crystal, space group, system, theory, remark, result, experimental value
orthorhombic La3PdGa, No. 65, -, DFT-r2SCAN, -, average volume per atom 28.6 A^3/atom, -
monoclinic Co3Ir2, No. 12, -, DFT-r2SCAN, -, magnetic moment 1.41 Bohr magnetons per atom, -
CoScS, F-43m, -, DFT-r2SCAN, -, "computed smallest direct band-gap energy Eg,dir 1.12 eV", -
monoclinic GaTaMo2Te3, No. 11, -, r²SCANh, -, E_f -0.25 eV per atom, -
Ti2TaOs2Au2, I4/mmm, -, DFT-r2SCAN, -, E_f -0.44 eV per atom, -
tetragonal Sc2Hf4TaN8, No. 139, -, DFT-r2SCAN, -, shear elastic modulus 175 GPa; Young modulus 421 GPa, -
orthorhombic In4AsP3, No. 31, -, r²SCAN+rVV10, -, ρ_calc 4.99 g cm⁻³; decomposition energy ΔEd (compound minus competing phases) 7 meV per atom; crystal binding energy relative to isolated atoms 3.38 eV per atom, -
orthorhombic SrLaInS4, No. 62, -, "an optimally tuned hybrid (PBE-based, with a spin-orbit correction)", -, computed optimally tuned hybrid-functional separation between the lowest direct gap and the fundamental gap 0.02 eV, -
rhombohedral Os4GeSi3, No. 146, (01-12)-oriented surface, DFT-r2SCAN, may be polar, surface energy γ 2.25 J m⁻², -
tetragonal NaY2Al3Hf2O12, No. 142, -, DFT-r2SCAN, -, compression modulus 151 GPa, -
CsSc2ThTe2, P-3m1, (10-12) surface, DFT-r2SCAN, -, surface energy γ 0.10 J m⁻², -
trigonal K2Sc6Te9, No. 164, -, r²SCAN+rVV10, the magnetic order is undecided, max. atomic moment 0.21 μ_B; magnetization 0.00 T; absolute spin polarisation at the Fermi level 17 %; energetic preference for ferromagnetism over the lowest-lying alternative ordering -2 meV per magnetic atom, -
monoclinic Pr3IrTe2, No. 12, -, DFT-r2SCAN, -, E_f -1.38 eV per atom, -
orthorhombic KCuHfS3, No. 63, elements: metals, DFT-HSE06, -, minimum site-exchange energy of two unlike atoms 2.11 eV, -
TiNi3Cu, P-3m1, "(0001) surface, slab: large", RPBE, -, ΔE_H (RPBE) -0.29 eV; E_ads of OH (RPBE) 0.13 eV; RPBE ΔΔE_ads (H − OH) -0.42 eV, -
monoclinic Sc4Ta2C5, No. 12, O in dilute solid solution, DFT-r2SCAN, -, E_sol(O_C) -6.42 eV; enthalpy of solution of O substituting for C at the solubility limit 0.33 eV; ΔV per O-for-C substitution -4.2 Å3, -
tetragonal HfTaN, No. 129, -, DFT-r2SCAN, -, average volume per atom 14.1 A^3/atom, -
monoclinic CsMo30Sb12P24, No. 6, -, r²SCAN+rVV10, -, particle flatness (Wulff model) 9.21; dominant facet family's share of the equilibrium crystal shape (ECS) area 83 %; surface energy weighted by Wulff facet area fractions 0.41 J m⁻²; Wulff crystal sphericity 0.45, -
monoclinic sodium wolframate (Na2WO4), No. 15, -, DFT-r2SCAN, -, average volume per atom 14.2 A^3/atom, "Na2WO4 (Fd-3m): volume = 13.59 Å³/atom (298 K, diffraction)"
cubic bismuth sesquioxide (Bi2O3), No. 205, -, DFT-r2SCAN, -, ρ_calc 8.49 g cm⁻³; decomposition energy ΔEd (compound minus competing phases) 28 meV per atom; crystal binding energy relative to isolated atoms 3.87 eV per atom, "Bi2O3 (P21/c): cohesive energy = 1735.6 kJ/mol (298.15 K, enthalpy of atomisation at 298 K); Bi2O3 (monoclinic, P21/c): density = 9200 kg/m³"
TaTe4, P4/ncc, -, DFT-r2SCAN, -, shear elastic modulus 24 GPa; Young modulus 61 GPa, -
tetragonal Ba3Ir4Ge16, No. 139, (001)-oriented surface, r²SCAN+rVV10, -, surface energy γ 0.99 J m⁻², -
hexagonal NaSc2Mg2B6, No. 187, -, r²SCAN+rVV10, -, dominant facet family's share of the equilibrium crystal shape (ECS) area 55 %; elongation of the Wulff shape 1; Wulff crystal sphericity 0.77; E_f of a 5 nm nanoparticle -0.375 eV per atom, -
orthorhombic Hf5As4, No. 64, -, DFT-r2SCAN, -, ρ_calc 11.62 g cm⁻³; crystal binding energy relative to isolated atoms 5.77 eV per atom; total density of states (TDOS) at EF 0.47 per eV per atom, -